{"formula": "rhombohedral Ga2Sr3O6", "sg": "R-3", "xc": "r²SCAN+rVV10", "crystal density [g cm⁻³]": 4.69, "formation energy ΔE_cp relative to the most competing phases [meV atom⁻¹]": 56, "atomization energy per atom [eV atom⁻¹]": 5.30}
{"formula": "rhombohedral ZrMgN2", "sg": "R-3m", "case": "ion: Cu, by: interstitial, directions: 1", "xc": "a search for hops corrected in HSE06 (with a learned potential, which alone relaxed some or all structures)", "HSE06 migration barrier of interstitial Cu along the lowest-energy path [eV]": 0.223}
{"formula": "triclinic Ga7NiSi8O28", "sg": "P1", "xc": "PBE0", "volume [Å³ per atom]": 11.0}
{"formula": "rhombohedral InCdSbTe(11-20)", "sg": "R3m", "xc": "DFT (r2SCAN)", "E_vac − E_VBM [eV]": 5.11}
{"formula": "rhombohedral DyTlS2", "sg": "R-3m", "xc": "G0W0 from r²SCAN, before the exciton", "remark": "4f levels left out", "calculated G0W0 band gap without excitonic effects [eV]": 2.56}
{"formula": "monoclinic CdAg2GeTe2Se2", "sg": "C2", "xc": "HSE06+D3", "calculated electronic band gap [eV]": 0.87}
{"formula": "orthorhombic Mo2W3Nb", "sg": "Imma", "xc": "DFT (r2SCAN)", "net magnetization [μ_B/atom]": 0.00}
{"formula": "Ga4Bi3As", "sg": "I-42m", "xc": "r²SCAN+rVV10", "ΔH_f [eV atom⁻¹]": -0.08}
{"formula": "orthorhombic Zn2CdO3", "sg": "Cmc21", "xc": "DFT (r2SCAN)", "net magnetization [μ_B/atom]": 0.00}
{"formula": "orthorhombic Al3Zn2Y3", "sg": "Cmcm", "xc": "DFT (r2SCAN)", "net magnetization [μ_B/atom]": 0.10}
{"formula": "tetragonal RhMn2Ti3(1 0 2)", "sg": "P4/mmm", "xc": "DFT (r2SCAN)", "specific surface energy [J m⁻²]": 2.19}
{"formula": "TiRh4In3", "sg": "I4/mmm", "xc": "DFT (r2SCAN)", "ΔH_f [eV atom⁻¹]": -0.64}
{"formula": "orthorhombic CrGdB4", "sg": "Pbam", "xc": "DFT (r2SCAN)", "bulk modulus [GPa]": 199}
{"formula": "hexagonal Be2Th(10-11)", "sg": "P6/mmm", "xc": "r²SCAN+rVV10", "specific surface energy [J m⁻²]": 1.13}
{"formula": "triclinic TcIn7Hg16Ag8Se32", "sg": "P1", "xc": "r²SCAN+rVV10", "crystal density [g cm⁻³]": 6.98, "formation energy ΔE_cp relative to the most competing phases [meV atom⁻¹]": 67, "atomization energy per atom [eV atom⁻¹]": 2.63, "DOS at E_F [per eV per atom]": 0.01}
{"formula": "Heusler Ni2TiGa", "sg": "Fm-3m", "case": "(211) surface, no spin", "xc": "DFT (r2SCAN)", "specific surface energy [J m⁻²]": 2.15}
{"formula": "monoclinic Mo2Y5O12", "sg": "C2", "xc": "r²SCAN+U+rVV10", "net magnetization [μ_B/atom]": 0.05}
{"formula": "Hf3Rh4", "sg": "R-3", "case": "(14-50) surface", "xc": "DFT (r2SCAN)", "work function [eV]": 4.40}
{"formula": "thortveitite-type indium pyrosilicate", "xc": "r²SCAN (on a learned potential's structures, which DFT didn't relax again where its forces were small, with any size correction from that potential's own relaxations)", "lowest energy barrier for long-range migration of interstitial Cu [eV]": 0.629}
{"formula": "orthorhombic Ir2NbTi3", "sg": "Cmmm", "xc": "DFT (r2SCAN)", "rigidity modulus [GPa]": 96, "modulus of elasticity in tension [GPa]": 251}
{"formula": "Sb3Te2Se2", "sg": "C2/m", "case": "(100) surface", "xc": "r²SCAN+rVV10", "work function [eV]": 4.13}
{"formula": "tetragonal AcC2", "sg": "I4/mmm", "xc": "r²SCAN+rVV10", "bulk modulus [GPa]": 92}
{"formula": "Ta4FeP", "sg": "P4/mcc", "xc": "DFT (r2SCAN)", "crystal density [g cm⁻³]": 14.37, "formation energy ΔE_cp relative to the most competing phases [meV atom⁻¹]": 148, "atomization energy per atom [eV atom⁻¹]": 7.02, "DOS at E_F [per eV per atom]": 0.46, "measured": "density 14.45 g/cm³ (Nb4CoSi type, X-ray density, X-ray diffraction)"}
{"formula": "rock-salt lithium bromide", "xc": "DFT (r2SCAN)", "crystal density [g cm⁻³]": 3.50, "formation energy ΔE_cp relative to the most competing phases [meV atom⁻¹]": 7, "atomization energy per atom [eV atom⁻¹]": 3.19, "measured": "density 3.464 g/cm³ (298 K, given as specific gravity), cohesive energy 3.23 eV per atom (NaCl type)"}
{"formula": "cubic GaCo2Ge(2 1 1)", "sg": "Fm-3m", "xc": "DFT (r2SCAN)", "specific surface energy [J m⁻²]": 1.44}
{"formula": "triclinic ZrIn8Bi8Sr7Ba8O48", "sg": "P1", "xc": "B3LYP", "volume [Å³ per atom]": 15.3}
{"formula": "zinc-blende ZnS", "sg": "F-43m", "case": "(110) surface", "xc": "HSE06, as a correction to r²SCAN+rVV10", "HSE06 depth of the valence band maximum below the vacuum level [eV]": 6.76, "electron affinity χ calculated with HSE06 [eV]": 3.32, "measured": "ionisation energy 7.5 eV ((110) face, photoemission), electron affinity 3.8 eV ((110) face, photoemission ionisation energy minus band gap)"}
{"formula": "Cd8Be8O15Se", "sg": "C2", "xc": "G0W0 with the Bethe-Salpeter equation (from r²SCAN)", "calculated optical bandgap at the G0W0/BSE level [eV]": 2.38, "calculated exciton binding energy included in the optical gap [eV]": 0.18}
{"formula": "tetragonal GaMnSi", "sg": "I4/mmm", "xc": "DFT (r2SCAN)", "rigidity modulus [GPa]": 89, "modulus of elasticity in tension [GPa]": 223}
{"formula": "Ag2HgSiTe2Se2", "sg": "C2", "case": "As on Te's site", "xc": "the study of a defect (r²SCAN+rVV10, against HSE06's band edges)", "formation energy of the defect with the Fermi level at mid-gap, under growth conditions that favour it [eV]": 0.47}
{"formula": "orthorhombic Cu4Y3Si4", "sg": "Immm", "xc": "DFT (r2SCAN)", "crystal density [g cm⁻³]": 5.71, "formation energy ΔE_cp relative to the most competing phases [meV atom⁻¹]": 13, "atomization energy per atom [eV atom⁻¹]": 4.91, "DOS at E_F [per eV per atom]": 0.20}
{"formula": "tetragonal IrFe8", "sg": "I4/mmm", "xc": "DFT (r2SCAN)", "remark": "37% if the elements aren't told apart", "area fraction of the dominant facet family in the Wulff shape [%]": 23}